Pt2Ni (I4/mmm), (001) surface, 22.0 Å film / r2SCAN meta-GGA / net moment: 0.59 μB per atom
Pt4NiAu (P4/mmm), (101) surface, 10.7 Å film / WC / net moment: 0.29 μB per atom
cubic francium sodium iron chloride Fr₂NaFeCl₆ (No. 225) / optPBE-vdW / net moment: 0.50 μB per atom
Cu4Pd2Co8NiPt (I4/mmm) / DFT (PBEsol) / net moment: 0.94 μB per atom
(101)-oriented tetragonal Ir-Pt-Ni compound IrPt₄Ni₅ surface (No. 123), 10.6 Å thick layer / HSE06 hybrid DFT / net moment: 0.83 μB per atom
rhombohedral manganese platinum oxide MnPt₃O₈ (No. 166) / DFT-LDA (remark: not the ground state) / net moment: 0.25 μB per atom
CoNi3Cu2 (P4mm), (110) surface, 5.2 Å film / DFT-LDA / net moment: 0.62 μB per atom
(100)-oriented tetragonal W-Mn compound W₄Mn surface (No. 87), 3.4 Å thick layer / r2SCAN meta-GGA / net moment: 0.64 μB per atom
tetragonal Mo-Fe-Pt compound MoFe₂Pt₃ (No. 123) / DFT (PBEsol) / net moment: 1.09 μB per atom
trigonal manganese palladium platinum oxide MnPdPtO₆ (No. 149) / TASK / net moment: 0.33 μB per atom
(010)-oriented orthorhombic Fe-Al compound Fe₃Al₂ surface (No. 43), 6.1 Å thick layer / r2SCAN meta-GGA (remark: doubtful: the cells may differ in a second way, such as a distortion that only some of them made, so their differences needn't come from the stated change) / net moment: 1.50 μB per atom
full-Heusler VCo₂Ga / r2SCAN meta-GGA / net moment: 0.50 μB per atom [experiment: saturation moment per atom = 0.48 μB]